Simulation summary

Task: estimate the MS-B86bl result for Ga3P2As (Pmn21).
Answer: calculated E_g (direct) 1.550 eV

Q: What does hybrid DFT (HSE06) give for fcc Au (+3% [110] uniaxial strain)?
A: The calculated energy band gap is 0.00 eV.
When unstrained Au (Fm-3m) is measured, the band gap is 0 eV (a metal, no gap).

Task: estimate the MACE-MPA-0 (machine-learned potential) result for ordered Hf0.5Zr0.5Au (P4mm, #99).
Answer: bulk modulus B_0 145 GPa

Q: What does MS2 give for CsScGeBr6 (P312, #149)?
A: The formation energy from the elements is -1.54 eV atom⁻¹.

Task: estimate the PBE0 result for PbHg2ZnTe3S (Pmm2, #25).
Answer: calculated energy band gap 1.66 eV

Q: What does vdW-DF2 give for Mg4ZnCdO6 (C2/m, #12)?
A: The calculated E_g (direct) is 2.357 eV.

Task: estimate the DFT (r2SCAN) result for ordered In1.5Ga0.5O3 (R3, #146).
Answer: formation energy from the elements -1.87 eV atom⁻¹

Q: What does HISS give for Pb3SnS4 (R-3m, #166) (biaxially strained by +2.4% in the (0001) plane)?
A: The calculated energy band gap is 0.42 eV.

Q: What does MS1 give for InAl2PAs2 (Imm2, #44) (at p = 1 GPa)?
A: The mean atomic volume is 23.7 Å3/atom.

Task: estimate the PET-OMat-S (machine-learned potential) result for ScZn2Ga (P4/mmm, #123) (remark: without LO-TO splitting).
Answer: maximum zone-center phonon frequency (no LO-TO splitting) 244 cm^-1

Q: What does PBEsol+DMFT give for Li2PdF3Br (Amm2, #38)?
A: The calculated energy band gap is 0.00 eV.

Task: estimate the MACE-MPA-0 (machine-learned potential) result for GeSn2Se6 (C2/m, #12) (remark: doubtful: it includes the strain energy of another functional's geometry).
Answer: formation energy from the elements -0.26 eV atom⁻¹

Task: estimate the DFT (PBEsol) result for ZrRu4Si3 (P4/mmm, #123).
Answer: bulk modulus B_0 256 GPa

Task: estimate the DFT (r2SCAN) result for GaAl6As5Bi2 (R3m, #160).
Answer: mean atomic volume 25.3 Å3/atom

Q: What does DFT (r2SCAN) give for Lu2Cu2S2TeSe (Cm, #8) (remark: without LO-TO splitting)?
A: The maximum zone-center phonon frequency (no LO-TO splitting) is 274 cm^-1.

Q: What does B3LYP give for NaLa2RbTe4 (P2/m, #10)?
A: The mean atomic volume is 40.5 Å3/atom.

Task: estimate the DFT-LDA result for AsSeCl (P3m1, #156) (at p = 3 GPa).
Answer: mean atomic volume 21.1 Å3/atom

Task: estimate the rVV10 result for C5N4 (R3c).
Answer: min. optical phonon freq. at Γ (imag. as negative) 51.85 cm^-1

Q: What does DFT (PBEsol) give for Ca3CoO6 (C2/m)?
A: The magnetic moment per atom is 0.30 μB/atom.

Q: What does DD-RSH-CAM+SOC give for In3GaSe2S2 (R3m, #160)?
A: The calculated energy band gap is 1.76 eV.

Task: estimate the DFT-LDA result for ScCd2 (P6/mmm, #191).
Answer: mean atomic volume 19.9 Å3/atom

Q: What does LAK give for zinc-blende HgTe (biaxially strained by +1.2% in the (001) plane)?
A: The mean atomic volume is 38.2 Å3/atom.
In the lab, unstrained HgTe (F-43m) shows a volume of 33.85 Å³/atom (diffraction).

Task: estimate the hybrid DFT (HSE06) result for Heusler YPd2Sn (at p = 7.5 GPa) (remark: without LO-TO splitting).
Answer: maximum zone-center phonon frequency (no LO-TO splitting) 189 cm^-1

Q: What does hybrid DFT (HSE06) give for B11 TiAu (+0.8% [001] uniaxial strain)?
A: The calculated energy band gap is 0.00 eV.